DFT results

Zr4AlSe8 (space group F-43m, #216) by r2SCAN meta-GGA -> principal EFG component Vzz at the Al site 0.00 ×10²¹ V/m², principal EFG component Vzz at the Zr site 0.19 ×10²¹ V/m², ηQ(Zr) 0.00, modulus of the zirconium nuclear quadrupole coupling e²Qq/h 0.819 MHz, highest-frequency Zr NQR line 0.246 MHz
Bi2AuSr (space group Cmcm, #63) by r²SCAN+rVV10 -> average Bader charge of Sr 1.44 e, average Bader charge of Au -0.97 e, average Bader charge of Bi -0.23 e
AgPdF4 (space group P21/c) by r2SCAN meta-GGA -> mean Pd spin magnetic moment including the spin polarization it induces 1 μ_B
PdRhLaSbAs (space group P4/nmm, #129) by r2SCAN meta-GGA -> abs. cross section per particle volume (small sphere in water, 400–700 nm) 18 μm²/μm³, abs. cross section per particle volume (small sphere in water, 700–1350 nm) 8.8 μm²/μm³
InAg4Sc (space group P6/mmm, #191) by r2SCAN meta-GGA -> imaginary part of the dielectric constant due to interband transitions at 3 eV 12, imaginary part of the dielectric constant due to interband transitions at 5 eV 4.9
Rb2K3O3 (space group Cm) by r²SCAN+rVV10 -> shortest K–O distance 2.55 Å, shortest Rb–O distance 2.59 Å
Al4Ga4Mn4Y (space group I4/mmm, #139) by r2SCAN meta-GGA -> principal EFG component Vzz at the Y site 4.70 ×10²¹ V/m², ηQ(Y) 0.00, principal EFG component Vzz at the Mn site -5.22 ×10²¹ V/m², ηQ(Mn) 0.21, modulus of the manganese nuclear quadrupole coupling e²Qq/h 41.6 MHz, highest-frequency Mn NQR line 12.4 MHz
In5YCa4 (space group P4/mmm, #123) by r2SCAN meta-GGA -> reflection dip wavelength λ_dip 700 nm, reflectivity at the dip wavelength 58 %
NiSc6Te2 (space group P-62m, #189) by r2SCAN meta-GGA -> average Bader volume per Sc atom 14.6 Å^3, average Bader volume per Ni atom 33.6 Å^3, average Bader volume per Te atom 36.9 Å^3
Pd3MgLa2As4 (space group P-4m2, #115) by r2SCAN meta-GGA -> average Bader charge of La 1.63 e, average Bader charge of Mg 1.61 e, average Bader charge of Pd -0.55 e, average Bader charge of As -0.81 e
Sn3B3O7F (space group Pna21, #33) by HSE06 hybrid DFT -> calculated band gap 4.05 eV
Ga2Ir2Si (space group P-3m1, #164) by r2SCAN meta-GGA -> reflection dip wavelength λ_dip 570 nm, reflectivity at the dip wavelength 33 %
clinopyroxene InNaGe2O6 by r2SCAN meta-GGA -> average Bader volume per Na atom 8.5 Å^3, average Bader volume per In atom 11.5 Å^3, average Bader volume per Ge atom 7.7 Å^3, average Bader volume per O atom 15.1 Å^3
C10H6N4O5Zn (space group P-1) by r²SCAN + spin-orbit coupling -> SOC-corrected r2SCAN band gap 1.89 eV
Ga4Mo (space group Im-3m, #229) by r2SCAN meta-GGA -> average Bader volume per Mo atom 18.3 Å^3, average Bader volume per Ga atom 20.2 Å^3
VCa2N3 (space group Cmc21, #36) by HSE06 hybrid DFT -> calculated Eg^dir 3.07 eV, calculated Eg^SOC 2.94 eV
AgCrSc2C (space group P4/mmm, #123) by r2SCAN meta-GGA -> shortest Cr–C distance 1.93 Å, shortest Sc–C distance 2.30 Å, shortest Sc–Ag distance 3.01 Å
KCs2Sb2Cl9 (space group P-3m1, #164) by r²SCAN+rVV10 -> energy offset between the first and second valence bands 1.90 eV
Al3Cu2IrY3 (space group P-62m, #189) by r2SCAN meta-GGA -> worst-axis ρ0λ 14.8 ×10⁻¹⁶ Ω m²
In4Pd15Y (space group P4/mmm, #123) by r2SCAN meta-GGA -> abs. cross section per particle volume (small sphere in water, 400–700 nm) 16 μm²/μm³, abs. cross section per particle volume (small sphere in water, 700–1350 nm) 5.2 μm²/μm³
AsO2 (space group Pc, #7) by r²SCAN+rVV10 -> average volume per atom 13.9 Å^3/atom [observed: AsO2 (Pnma): volume 13.63 Å³/atom (diffraction)]
HgNaKSe2 (space group P2/c, #13) by r²SCAN+rVV10 -> occupation n_3p per K atom 6.0, K 3p-band center vs. VBM (occupied states) -13.24 eV, occupation n_5d per Hg atom 9.9, Hg 5d-band center vs. VBM (occupied states) -6.75 eV, occupation n_4p per Se atom 5.1, Se 4p-band center vs. VBM (occupied states) -1.18 eV
InCa2 (space group Pnma, #62) by r2SCAN meta-GGA -> worst-axis ρ0λ 62.3 ×10⁻¹⁶ Ω m²
Cu2LaNaP2 (space group P-3m1, #164) by r2SCAN meta-GGA -> abs. cross section per particle volume (small sphere in water, 400–700 nm) 11 μm²/μm³, abs. cross section per particle volume (small sphere in water, 700–1350 nm) 2.5 μm²/μm³